DFT results

β-mercury sulfide (F-43m, #216), (110) surface, t_film = 6.2 Å
functional: DFT-PBE
E_vac − E_CBM: 4.75 eV

ordered W0.5Mo0.5S2 (Cm, #8), nanosheet, layer count 2
functional: DFT (LDA)
cleavage energy E_cl: 0.33 J m⁻²

TiRbPBr2 (P-6m2, #187)
functional: SevenNet-l3i5 (machine-learned potential)
V/N: 30.7 Å³ per atom

TaSiC2 (P3m1), As substituting for C (next to 4 Ta), 1 in 16
functional: DFT (r2SCAN)
remark: doubtful: it includes the strain energy of another functional's geometry
substitutional energy: 1.98 eV

HfZrSeTe3 (P3m1), Sb substituting for Te (site 2 of 6), 1 in 18
functional: DFT (LDA)
mean density of states in a window of roughly ±0.4 eV centred on E_F: 0.346 states/eV per atom

NbSi2C3 (P3m1, #156), B substituting for C (BC) (site 2 of 6), doped with 16.7% boron
functional: DFT (LDA)
unit cell dimension a: 3.145 Å
c-axis lattice parameter: 16.26 Å
average nearest-neighbor distance at the 4-coordinate dopant site: 2.070 Å
per-atom volume change ΔV/V_0: 1.741 %

B2 RuHf
functional: DFT-PBE
heat of formation: -0.80 eV/atom
measured: formation enthalpy = -183.6 kJ/mol (calorimetry)

Sn3SeTe2 (P-3m1, #164), N substituting for Se (NSe), 1 out of 4
functional: DFT-PBEsol
remark: doubtful
substitutional energy: 2.37 eV